First-principles data

RuGaH6 (R-3) by HSE (remark: doubtful: it relaxed to a cell whose proportions differ from the given one's by over 8%) -> bulk elastic modulus 34 GPa
AgAu5Ga2Bi2 (P3m1) by r²SCAN (remark: doubtful: it includes the strain energy of another functional's geometry) -> enthalpy of formation 0.0 eV per atom
YAuO2 (P63/mmc), +1% (0001) biaxial strain by CHGNet 0.3.0+D3(BJ) (machine-learned potential) -> volume 17 Å³ per atom
CCl3F3Si (C2/m), ε = +2.4% along [100], all other strain components zero by HSE06+D3 -> avg. NN distance r_NN 1.669 angstrom, distance from chlorine to the closest atom in its first coordination shell 2.008 angstrom, maximum first-shell Cl–neighbour separation r_max 2.009 angstrom
SrRh2Se6 (P-31m) by GGA-PBEsol -> enthalpy of formation -0.6 eV per atom
Ca3GeO5 (I4/mcm) by HSE -> calculated energy band gap 4.4 eV
Ti2NbSiGe5 (C2) by SCAN+rVV10 (remark: doubtful: it includes the strain energy of another functional's geometry) -> enthalpy of formation -0.5 eV per atom
VSnS3Se (Pm) by r²SCAN+rVV10 -> ρ_calc 4.415 g/cm³, avg. NN distance r_NN 2.441 angstrom, a 5.847 angstrom, b lattice parameter 3.512 angstrom, unit cell dimension c 6.315 angstrom, lattice angle β of the conventional cell 90.57 degrees
Fe3CoPd2Ni6 (P4mm), +1.5% biaxial strain in the (110) plane by PET-OMat-S (machine-learned potential) -> strain energy 5.632 meV atom⁻¹, average of the two in-plane principal stresses (tension taken as positive) 5.036 GPa
Mn2C (I4/mcm) by DFT-LDA -> net magnetic moment μ 0.0 Bohr magnetons per atom
zinc-blende CuCl (F-43m) by GFN1-xTB (tight binding) -> bulk elastic modulus 60 GPa; vs experimental value: bulk modulus 39.33 GPa (zincblende, single crystal, adiabatic, ultrasonic pulse)
PbZn3SSe3 (P3m1) by HSE -> calculated energy band gap 1.5 eV
ordered MnSi0.5Ge0.5 (P21), (001) in-plane biaxial strain of +1.6%, no out-of-plane cell relaxation by HSE -> density of states N(E) averaged over approximately E_F ± 0.2 eV 0.310 states/eV per atom, spin polarisation of the electronic states near the Fermi level -19.87 %, maximum site-projected spin moment 2.917 μB
R-Nb2O5 (C2/m), +2.4% uniaxial strain along [001] by HSE -> volume 14 Å³ per atom; vs experimental value: unstrained Nb2O5 (C2/m): volume 14.64 Å³/atom (diffraction)
CsK2Cr3Te6 (C2/m), ferromagnetic by HSE -> maximum site-projected spin moment 3.428 μB
Cd2Zn3Ga3 (R32) by HSE -> enthalpy of formation 0.1 eV per atom
tetragonal YSi2 by r²SCAN-L -> density of states N(E) averaged over approximately E_F ± 0.2 eV 0.424 states/eV per atom
Li5HF4 (R-3m) by GGA-PBEsol -> enthalpy of formation -2.5 eV per atom
Zr2NiAu (Pmc21) by MACE-MPA-0 (machine-learned potential) -> Voigt–Reuss–Hill shear modulus 26.03 GPa, isotropic Young's modulus in the Voigt–Reuss–Hill (VRH) scheme 72.72 GPa, polycrystalline Poisson's ratio ν (Hill average) 0.397, polycrystalline longitudinal sound velocity 3.972 km/s, polycrystalline transverse sound velocity 1.641 km/s, Θ_D (elastic) 207.8 K
Au4Ge (I-42m) by PET-OMat-S (machine-learned potential) -> C11 88.07 GPa, C12 80.10 GPa, C13 101.8 GPa, C33 179.2 GPa, C44 20.24 GPa
ZrTaC2 (P-3m1) by r²SCAN+SOC -> density of states N(E) averaged over approximately E_F ± 0.4 eV 0.238 states/eV per atom
Au6InSn2 (C2/m) by AM05 -> density of states N(E) averaged over approximately E_F ± 0.2 eV 0.347 states/eV per atom
Ga2CrTeO8 (Cmmm) by r²SCAN -> enthalpy of formation -1.8 eV per atom
Ni4AuIn (C2/m), at 7.5 GPa by CHGNet 0.3.0 (machine-learned potential) -> volume 13 Å³ per atom